[r2SCAN meta-GGA] TaB6 (P-3m1): density = 7.03 g/cm³, energy above competing phases = 162 meV/atom, cohesive energy = 6.63 eV/atom, states at Fermi level = 0.17 per eV per atom
[r2SCAN meta-GGA] Ba8Cu3Nb5O24 (Amm2, no. 38): density = 6.43 g/cm³, energy above competing phases = 39 meV/atom, cohesive energy = 5.97 eV/atom, states at Fermi level = 0.09 per eV per atom
[r2SCAN+rVV10] Ti3NbAs5 (Cm, no. 8): formation energy = -0.83 eV per atom
[r2SCAN+rVV10] RbIn3Al4Se8 (P1, no. 1): bulk modulus = 23 GPa
[r2SCAN meta-GGA] Ba4Zr3Sn5O20 (R-3m): calculated least direct gap = 3.43 eV
[r2SCAN+rVV10] InAlSe2S (Cc): magnetic moment = 0.00 μB per atom
[r2SCAN+rVV10] In2W2O5 (P2_1/c, no. 14): volume = 14.6 Å³ per atom
[r2SCAN meta-GGA] Fe4NiRh (P4/mmm): shear modulus = 49 GPa, Young's modulus = 136 GPa
[r2SCAN meta-GGA] LiSiBO4 (I-4, no. 82): density = 2.77 g/cm³, energy above competing phases = -8 meV/atom, cohesive energy = 6.14 eV/atom
[r2SCAN+rVV10] PtCu2P2 (Cmc21): density = 9.02 g/cm³, energy above competing phases = 93 meV/atom, cohesive energy = 4.68 eV/atom, states at Fermi level = 0.13 per eV per atom
[r2SCAN meta-GGA] B3AsO6 (R3): density = 2.88 g/cm³, energy above competing phases = 10 meV/atom, cohesive energy = 6.06 eV/atom
[r2SCAN meta-GGA] BaBe5P4 (I-4, no. 82): bulk modulus = 86 GPa
[r2SCAN meta-GGA] Cd3MnFe4Ga4S16 (P1, no. 1): density = 3.72 g/cm³, energy above competing phases = 25 meV/atom, cohesive energy = 3.72 eV/atom
[r2SCAN meta-GGA] YNbO3 (P2_1, no. 4): magnetic moment = 0.00 μB per atom
[r2SCAN+rVV10] NiTiTe2 (P3m1, no. 156): density = 6.88 g/cm³, cohesive energy = 4.23 eV/atom, states at Fermi level = 0.188 per eV per atom
[r2SCAN+rVV10] La2Ni2Te5 (C2, no. 5) (remark: the magnetic order is undecided): largest atomic moment = 0.13 μB, magnetisation = 0.00 T, size of the spin polarisation at Fermi level = 4 %, lead of parallel spins over the best other order = 1 meV per magnetic atom
[HSE06 hybrid DFT] Zr11P4S24 (C2/m, no. 12): calculated least direct gap = 0.40 eV
[r2SCAN+rVV10] HfTiSe3 (P-31m, no. 162): largest atomic moment = 0.89 μB, magnetisation = 0.00 T, size of the spin polarisation at Fermi level = 0.00 %
[r2SCAN+rVV10] Nd2Pd3Sb4 (Pnma, no. 62): density = 8.70 g/cm³, energy above competing phases = 33 meV/atom
[r2SCAN+rVV10] CoIr2S5 (I-4): volume = 17.8 Å³ per atom
[r2SCAN meta-GGA] Mg2ZrO3 (P-3m1, no. 164): density = 5.04 g/cm³, energy above competing phases = 94 meV/atom, cohesive energy = 5.80 eV/atom
[r2SCAN meta-GGA] Y3WN5 (P6_3mc, no. 186), ISPIN = 1: formation energy = -1.54 eV per atom
[r2SCAN meta-GGA] AgAsO3 (C2/c, no. 15): volume = 14.3 Å³ per atom; vs measured: AgAsO3 (Pca21): volume = 13.57 Å³/atom (diffraction)
[r2SCAN+U] Ru2VO4F2 (Pmn2_1, no. 31): volume = 10.9 Å³ per atom